At the DFT-LDA level, ScGe2BiTe5 (R3m) shows a density of states within about 0.2 eV of the Fermi level of 0.147 states/eV per atom. According to PBEsol+SOC, Mg3La3Pt2Pd (P-62m) (+1% biaxial strain in the (0001) plane) has a density of states within about 0.2 eV of the Fermi level of 0.752 states/eV per atom. At the hybrid DFT (HSE06) level, WTi2Si2C5 (#160) shows a density of states within about 0.2 eV of the Fermi level of 0.193 states/eV per atom. According to DFT (PBEsol), AgCu4Mg3Zn (Fmm2) has a density of states within about 0.2 eV of the Fermi level of 0.288 states/eV per atom. At the DFT-LDA level, Zr3NbIn2C2 (#156) shows a density of states within about 0.2 eV of the Fermi level of 0.364 states/eV per atom. At the DFT (PBEsol) level, La2RhIn4Pb2 (#139) (at the lattice parameters of La2RhIn4Ge2) shows a density of states within about 0.2 eV of the Fermi level of 0.384 states/eV per atom, a shear modulus (Hill average) of 35.66 GPa, a Young's modulus (Hill average) of 96.41 GPa, an elastic constant C11 of 172.8 GPa, an elastic constant C12 of 81.24 GPa and an elastic constant C13 of 67.18 GPa. According to DFT-LDA, Ir5Cu (P4/mmm) has a density of states within about 0.2 eV of the Fermi level of 0.957 states/eV per atom. At the DFT (PBEsol) level, CaAu5Ga2 (#71) shows a density of states within about 0.2 eV of the Fermi level of 0.383 states/eV per atom. According to MS1, Hf3In (#194) has a density of states within about 0.2 eV of the Fermi level of 0.810 states/eV per atom. At the DFT-LDA level, IrMn8 (#139) (remark: not the ground state; doubtful) shows a density of states within about 0.2 eV of the Fermi level of 1.470 states/eV per atom. At the DFT (PBEsol) level, Sc2ZrPd (P4/mmm) (-1% biaxial strain in the (001) plane) (remark: doubtful: the average over energy may be far from the value at the Fermi level itself, and can even change the other way) shows a density of states within about 0.2 eV of the Fermi level of 1.125 states/eV per atom. According to optB88-vdW, TaRh2Al (P4/mmm) (-3% uniaxial strain along [110], other dimensions held) has a density of states within about 0.2 eV of the Fermi level of 0.484 states/eV per atom and a mean Fermi velocity of 6.187 10⁵ m/s. At the optPBE-vdW level, BaNi2Ga5 (#71) shows a density of states within about 0.2 eV of the Fermi level of 0.356 states/eV per atom. According to PBEsol+SOC, CrCoGe (#194) has a density of states within about 0.2 eV of the Fermi level of 1.019 states/eV per atom, a largest spin moment on one atom of 1.718 μB and a largest orbital moment on one atom, in size of 0.027 μB. According to DFT (r2SCAN), Hf3AuN (#221) ((110) biaxial strain, ε = -2%) has a density of states within about 0.2 eV of the Fermi level of 0.525 states/eV per atom, an energy relative to the unstrained cell of 13.58 meV/atom and a mean in-plane stress, positive in tension of -6.771 GPa. According to r2SCAN+rVV10, InZrSc5Sn (Amm2) has a density of states within about 0.2 eV of the Fermi level of 1.502 states/eV per atom. At the DFT (PBEsol) level, Ta3Ti3In2 (I4mm) shows a density of states within about 0.2 eV of the Fermi level of 0.792 states/eV per atom, a shear modulus (Hill average) of 65.84 GPa, a Young's modulus (Hill average) of 170.3 GPa, an elastic constant C11 of 250.0 GPa, an elastic constant C12 of 72.13 GPa and an elastic constant C13 of 104.8 GPa. According to DFT (r2SCAN), ZnSbAs (#156) has a density of states within about 0.2 eV of the Fermi level of 0.364 states/eV per atom and a mean Fermi velocity of 9.418 10⁵ m/s. At the mBEEF level, Ba2SrRuO6 (#87) shows a density of states within about 0.2 eV of the Fermi level of 0.421 states/eV per atom, a spin polarisation near the Fermi level of 99.98 % and a largest spin moment on one atom of 1.382 μB. According to DFT (PBEsol), Sc2Co3Sn2 (#160) has a density of states within about 0.2 eV of the Fermi level of 0.701 states/eV per atom. When CoPt (P4/mmm) is measured, the ordered moment is 1.7 μB (for Co, on a powder). At the OFR2 level, fct CoPt (ε_biax = -2.25% in the (001) plane, all other strains zero) shows a density of states within about 0.2 eV of the Fermi level of 0.854 states/eV per atom, a mean Fermi velocity of 4.418 10⁵ m/s, a spin polarisation near the Fermi level of -56.69 %, a largest spin moment on one atom of 1.846 μB and a mean in-plane stress, positive in tension of -15.50 GPa. At the DFT-LDA level, Mg3CdAg2 (#123) (remark: doubtful: the k-mesh, or the interpolation on it, may be too coarse) shows a density of states within about 0.2 eV of the Fermi level of 0.290 states/eV per atom. At the v2-sregTM level, HfSnS3Se (#8) (uniaxially strained by -1.6% along [010]) shows a density of states within about 0.2 eV of the Fermi level of 0.088 states/eV per atom. According to DFT (r2SCAN), Mn2FeCoC4 (I-4) (-3.6% uniaxial strain along [001]) has a density of states within about 0.2 eV of the Fermi level of 0.589 states/eV per atom, a spin polarisation near the Fermi level of -1.72 % and a largest spin moment on one atom of 1.457 μB.